Computed values

Crystal & Space group & Method & Remark & Result & experiment \\
\hline
Al$_{5}$AuBaPt & Imm2 & r²SCAN & - & absorption cross section per unit volume of a small sphere in water from 400 to 700 nm 14 μm²/μm³; absorption cross section per unit volume of a small sphere in water from 700 to 1350 nm 5.7 μm²/μm³ & - \\
AgMo$_{2}$O$_{8}$Rb$_{3}$ & P$\bar{3}$m1 & HSE & - & calculated bandgap 5.01 eV & - \\
RuPSe & P21/c & r2SCAN shifted to the HSE06 gap & - & calculated blueshift of the absorption onset from the bandgap 0.74 eV; threshold energy for direct absorption of 10 per micrometer 1.66 eV; direct-transition absorption coefficient α(589 nm) 18 per μm; ideal solar cell efficiency η (thickness L = 0.5 μm, direct absorption) 13.0 % & - \\
In$_{4}$La & Imma & r²SCAN & - & per-atom electron population of the occupied La(5d) states 2.4; occupied La 5d band center relative to the Fermi level -2.19 eV; per-atom electron population of the occupied La(4f) states 0.1; occupied La 4f band center relative to the Fermi level -1.18 eV; per-atom electron population of the occupied In(5s) states 1.1; occupied In 5s band center relative to the Fermi level -5.26 eV & - \\
B$_{3}$VW & Cmcm & r²SCAN & - & (ρλ)_max (worst transport axis) 14.6 ×10⁻¹⁶ Ω m² & - \\
CuSiY$_{2}$ & Amm2 & r²SCAN & - & unscreened Drude plasma frequency ħω_p 2.53 eV; smallest eigenvalue of the unscreened plasma frequency tensor 1.93 eV; lowest plasmon energy 14.02 eV; solar energy absorption of an opaque layer 50 %; T$_{vis}$ of a 10 nm film 33 %; energy width ΔE of the hyperbolic window 0.00 eV & - \\
LaNiAl6 & P4/mmm & r²SCAN & - & CIELAB lightness 80; CIELAB a* 1; CIELAB b* (+ yellow, − blue) -2; CIELAB chroma C* 2 & - \\
AsMnO$_{6}$V & P$\bar{3}$1c & r2SCAN+U & - & formation energy relative to the convex hull 67 meV/atom; D$_{calc}$ 4.87 g/cm³ & - \\
CuMnSeTe & R3m & r2SCAN+rVV10 & - & calculated bandgap 0.00 eV & - \\
Ra3Al2Ge2 & Immm & r²SCAN & - & unscreened Drude plasma frequency ħω_p 2.06 eV; smallest eigenvalue of the unscreened plasma frequency tensor 0.58 eV; lowest plasmon energy 0.61 eV; transparency bandwidth above the plasmon resonance 0.00 eV; solar energy absorption of an opaque layer 57 %; T$_{vis}$ of a 10 nm film 29 % & - \\
IrRh$_{2}$Se$_{6}$ & C2/m & r²SCAN & metallic, and in good metals electrons carry most of the heat & B/G 1.90; P-wave velocity V$_{P}$ 4.72 km s⁻¹; shear sound velocity 2.62 km s⁻¹; mean sound speed 2.92 km s⁻¹; Debye temperature T$_{D}$ 324 K; κ$_{ph}$,min 0.77 W/(m·K) & - \\
BaSrZn$_{3}$ & Cmcm & r2SCAN+rVV10 & - & interband imaginary permittivity ε″ at 0.5 eV 77; interband imaginary permittivity ε″ at 0.75 eV 44; interband imaginary permittivity ε″ at 1 eV 30; interband imaginary permittivity ε″ at 1.25 eV 25; interband imaginary permittivity ε″ at 1.5 eV 18; interband imaginary permittivity ε″ at 2 eV 8.1 & - \\
AgBa$_{2}$Pt$_{3}$Sb$_{4}$ & P$\bar{4}$m2 & r2SCAN+rVV10 & - & volume per atom 24.5 Å3/atom & - \\
Tl2Te3 & C2/c & r2SCAN+rVV10 & - & calculated smallest direct gap 0.88 eV; calculated E$_{g}$^SOC 0.50 eV & band gap = 0.7 eV (single crystal, conductivity and Hall effect) \\
HfO$_{4}$V & P2/c & r2SCAN+U & - & rigidity modulus 104 GPa; Young's modulus E 273 GPa; transverse contraction ratio 0.31; D$_{calc}$ 7.90 g/cm³; bulk modulus −V(∂P/∂V) 242 GPa; universal elastic anisotropy index 0.25 & - \\
BeCl$_{4}$RbTl & P2$_{1}$/m & r2SCAN+rVV10 & - & calculated smallest direct gap 5.22 eV; calculated E$_{g}$^SOC 4.67 eV & - \\
Br$_{6}$LiPu & C2/m & r2SCAN+rVV10 & - & main component V$_{zz}$ of the EFG tensor at Li 0.102 ×10²¹ V/m²; Li-site field-gradient asymmetry parameter 0.06; modulus of the lithium nuclear quadrupole coupling e²Qq/h 0.099 MHz; maximum lithium nuclear quadrupole resonance (NQR) frequency 0.050 MHz & - \\
BiLa$_{2}$S$_{6}$Tl$_{3}$ & C2/m & r2SCAN+rVV10 & - & shortest Bi–S distance 2.84 Å; shortest La–S distance 2.89 Å; shortest Tl–S distance 3.22 Å & - \\
Au$_{2}$SbY$_{5}$ & I4/mcm & r²SCAN & - & avg. Bader charge (Y) 1.48 e; avg. Bader charge (Au) -2.46 e; avg. Bader charge (Sb) -2.20 e & - \\
Cu$_{4}$S$_{4}$Zn & I$\bar{4}$2m & r²SCAN & - & per-atom electron population of the occupied Cu(3d) states 9.6; occupied Cu 3d band center relative to the Fermi level -2.36 eV; per-atom electron population of the occupied Zn(3d) states 10; occupied Zn 3d band center relative to the Fermi level -7.67 eV; per-atom electron population of the occupied S(3p) states 5.0; occupied S 3p band center relative to the Fermi level -3.74 eV & - \\
BiMg$_{8}$ & I4/mmm & r²SCAN & - & interband imaginary permittivity ε″ at 3 eV 5.8; interband imaginary permittivity ε″ at 5 eV 1.3 & - \\
F$_{6}$FeRbSb & P1 & r2SCAN+U & - & calculated smallest direct gap 3.55 eV; calculated E$_{g}$^SOC 3.46 eV & - \\
RbKLi2S2 & P4mm & r²SCAN & - & heat of formation -1.40 eV per atom & - \\
LiMgRbS$_{2}$ & I$\bar{4}$m2 & r²SCAN & - & B/G 1.71; P-wave velocity V$_{P}$ 4.43 km s⁻¹; shear sound velocity 2.54 km s⁻¹; mean sound speed 2.82 km s⁻¹; Debye temperature T$_{D}$ 294 K; κ$_{ph}$,min 0.65 W/(m·K) & - \\